First-principles data

Crystal, Space group, System, Theory, Remark, Result, measured
inverse Heusler Fe2CoSi, -, -, DFT (PBEsol), -, density 7.79 g/cm³; energy above competing phases -6 meV/atom; states at Fermi level 0.38 per eV per atom, -
stannite-type CuZn2GaSe4, -, -, HSE06 hybrid DFT, -, calculated least direct gap 1.76 eV; density 5.31 g/cm³; energy above competing phases 3 meV/atom, -
Ti2MoZn(103) slab, "P4/mmm, no. 123", -, r2SCAN meta-GGA, -, work function 4.17 eV, -
NbSiO4, "I41/amd, no. 141", -, HSE06 hybrid DFT, -, calculated least direct gap 2.58 eV; calculated band gap with spin-orbit coupling 2.20 eV, -
Mn2Ni, "Immm, no. 71", -, r2SCAN meta-GGA, -, net magnetic moment 0.00 μB per atom, -
Cs2TaNiTe4, "C2/c, no. 15", -, r2SCAN+rVV10, -, density 5.50 g/cm³; energy above competing phases 54 meV/atom; cohesive energy 3.86 eV/atom, -
La2Pd4GaGe3(001) slab, "P4mm, no. 99", sites: 1, "RPA, on RPBE's structures", -, adsorption energy of H in the RPA -0.15 eV, -
LaYCu3, "Cmcm, no. 63", -, r2SCAN meta-GGA, -, elongation of the equilibrium shape 1.15; flatness of the equilibrium shape 1.02; share of the equilibrium shape on its main form of face 44 %; mean surface energy of the equilibrium shape 1.04 J/m²; formation energy of a 5 nm particle -0.023 eV per atom; sphericity of the equilibrium shape 0.93, -
ZnBeO2(103) slab, "I-42d, no. 122", -, r2SCAN+rVV10, -, surface energy 1.83 J/m², -
AgMnF4, "P21/c, no. 14", -, r2SCAN+U, the magnetic order is undecided, net magnetic moment 0.67 μB per atom, -
Cu2HgSiTeS3, "Cm, no. 8", lithium in an interstitial position, a hydrogen-like model (on r2SCAN's band mass), a hydrogen-like estimate, "defect's donor level, below the conduction-band bottom 0.01 eV; defect's deepest level, from the nearer band edge 0.01 eV", -
Li3LaPd2, "C2/m, no. 12", -, r2SCAN meta-GGA, -, formation energy -0.46 eV per atom, -
GdAg3Br6, "C2, no. 5", -, r2SCAN+rVV10, -, formation energy -1.08 eV per atom, -
Ni2TiTe3, "P21/m, no. 11", -, r2SCAN+rVV10, the magnetic order is undecided, net magnetic moment 0.00 μB per atom, -
ScGa(BO3)2, "R-3, no. 148", -, HSE06 hybrid DFT, -, calculated least direct gap 6.68 eV; calculated band gap with spin-orbit coupling 6.51 eV, -
GaAl4Sb5, Imm2, -, HSE06 hybrid DFT, -, calculated least direct gap 1.81 eV; calculated band gap with spin-orbit coupling 1.35 eV, "Al0.8Ga0.2Sb (alloy, F-43m): band gap 1.49 eV (300 K, cast ingot, p-type 8.6e17 to 2.8e18 cm-3, optical)"
AgZnGaTe3, "C2221, no. 20", -, HSE06 hybrid DFT, -, calculated least direct gap 1.39 eV; calculated band gap with spin-orbit coupling 1.13 eV, -
Sc5Sb4Te, "Immm, no. 71", neutral tellurium vacancy, r2SCAN+rVV10, -, change of the net moment by a vacancy 0.00 μB, -
Bi31CrO32Se16(021) slab, "Cmm2, no. 35", -, r2SCAN meta-GGA, perhaps lowered by a distortion, surface energy 0.48 J/m², -
Ca3Zn2Sn3, Cmcm, -, r2SCAN meta-GGA, -, shear modulus 31 GPa; Young's modulus 77 GPa, -
ZrGe2, Cmcm, -, r2SCAN+rVV10, -, volume 18.1 Å³ per atom, volume 17.78 Å³/atom (diffraction)
CaGa2O4, "Fd-3m, no. 227", -, r2SCAN+rVV10, -, formation energy -2.42 eV per atom, -
Ca3Au2Bi2(001) slab, "Immm, no. 71", -, r2SCAN meta-GGA, -, surface energy 0.42 J/m², -
La2Ni4CuGe3(001) slab, "P4mm, no. 99", -, RPBE, -, adsorption energy of CO by RPBE -1.09 eV, -